Computed values

According to HSE, CaSc2S4 [Fd-3m] has a calculated least direct gap of 3.06 eV and a calculated band gap with spin-orbit coupling of 3.04 eV.
At the r²SCAN level, Hf5MnSb2 [I4/mcm] shows a states at Fermi level with spin-orbit coupling of 0.76 per eV per atom.
At the r²SCAN level, BiSc2SbO8 [Cmmm] shows a bulk modulus of 179 GPa.
At the r²SCAN+rVV10 level, Pb2ThCl8 [Cm] shows a mean electron mass of 1.10 electron masses.
According to r²SCAN, Nb2VMo2 [R-3m] has an elastic constant (C11) of 313 GPa, an elastic constant (C12) of 160 GPa, an elastic constant (C13) of 182 GPa, an elastic constant (C33) of 253 GPa, an elastic constant (C44) of 97.4 GPa and an elastic constant (C14) of 26.5 GPa.
According to r²SCAN+rVV10 shifted to the HSE06 gap, C10H9ClN2O4 [P2_1] has a refractive index at long wavelengths of 1.76, an electronic permittivity of 3.11, a refractive index at 589 nm of 1.82, a birefringence at long wavelengths of 0.304, a birefringence at 589 nm of 0.370 and a Abbe number of 18.
According to r²SCAN+rVV10, C10H10Cl2N2 [P-1] has an electrons per atom (filled shells, C 2p) of 2.8, a band centre from the valence band top (filled shells, C 2p) of -4.95 eV, an electrons per atom (filled shells, H 1s) of 0.7, a band centre from the valence band top (filled shells, H 1s) of -5.24 eV, an electrons per atom (filled shells, N 2p) of 3.4 and a band centre from the valence band top (filled shells, N 2p) of -4.21 eV.
According to r²SCAN+rVV10, C18H26CuN4O4S2 [P-1] has a calculated band gap of 1.8 eV.
According to r²SCAN, La2MgHf [P4/mmm] has a permittivity at 633 nm (ε1) of -15 and a permittivity at 633 nm (ε2) of 22.
At the r²SCAN+rVV10 level, RbAuSe [Cmcm] shows an elastic constant (C44) of 14.6 GPa, an elastic constant (C55) of 4.0 GPa and an elastic constant (C66) of 2.2 GPa.
According to r²SCAN+SOC, CsKSnSe2S [C2/m] has a valence spin splitting of 0.00 meV, a valence spin splitting coefficient α of 0.00 eV Å, a conduction spin splitting of 0.00 meV and a conduction spin splitting coefficient α of 0.00 eV Å.
According to r²SCAN+U, NaNi(SO4)2 [P-3] has an electron mass (in the ab plane) of 4.4 m_e and an electron mass (along c) of 2.4 m_e.
At the r²SCAN level, Y2Ti4Si3N3 [C2/c] shows a states at the Fermi level per eV per atom of its element (Y 4d) of 0.47, a states at the Fermi level per eV per atom of its element (Ti 3d) of 0.87, a states at the Fermi level per eV per atom of its element (Si 3p) of 0.14 and a states at the Fermi level per eV per atom of its element (N 2p) of 0.062.
At the r²SCAN+rVV10 level, NiPt3O8 [R-3m] shows a hole mass (in the ab plane) of 3.7 m_e and a hole mass (along c) of 13 m_e.
According to r²SCAN+rVV10 shifted to the HSE06 gap, Cd4MnS5 [R3m] has a refractive index at 589 nm (across c) of 2.42 and a refractive index at 589 nm (along c) of 2.45.
According to r²SCAN, Hf2Co2Ir2ZnAl [P-4m2] has a shear modulus of 77.6 GPa, a Young's modulus of 205 GPa, a Poisson ratio of 0.32, a density of 13.4 g/cm³, a hydrostatic bulk modulus of 191 GPa and a universal anisotropy index of 0.67.
According to r²SCAN+SOC, Sr2SeO5 [I4mm] has a r2SCAN gap with the coupling of 2.56 eV.
At the r²SCAN level, MoCr3Ga2C2 [P3m1] shows a permittivity at 633 nm (ε1) of 9.6 and a permittivity at 633 nm (ε2) of 21.
At the r²SCAN level, Sr2NiAs3 [Fmmm] shows a reflectance (450 nm) of 48 %, a reflectance (550 nm) of 45 %, a reflectance (633 nm) of 39 % and a reflectance (650 nm) of 38 %.
According to r²SCAN, Ti3Nb2Sn [Cmmm] has a net moment of 0.0 μB per atom.
At the r²SCAN level, RuAsTe [P2_1/c] shows a quadrupole coupling size (As) of 149 MHz, a highest NQR line (As) of 81.8 MHz, a field gradient Vzz (Te) of 14.7 ×10²¹ V/m² and a field gradient's asymmetry (Te) of 0.32.
According to r²SCAN, MgSc2S4 [Pnma] has a volume of 21 Å³ per atom. In the lab, MgSc2S4 (Fd-3m) shows a volume of 21.43 Å³/atom (diffraction).
According to r²SCAN, Sc4ZrPt5 [P4/mmm] has a reflectance (450 nm) of 17 %, a reflectance (550 nm) of 58 %, a reflectance (633 nm) of 63 % and a reflectance (650 nm) of 65 %.
According to r²SCAN shifted to the HSE06 gap, BaAg2MgF6 [P2_1/c] has an onset of direct absorption at 1 per μm of 4.94 eV, a calculated onset above band gap of 0.78 eV, an onset of direct absorption at 10 per μm of 7.11 eV, a direct absorption at 589 nm of 0.00 per μm and an efficiency of an ideal solar cell 0.5 μm thick by direct absorption of 0.0 %.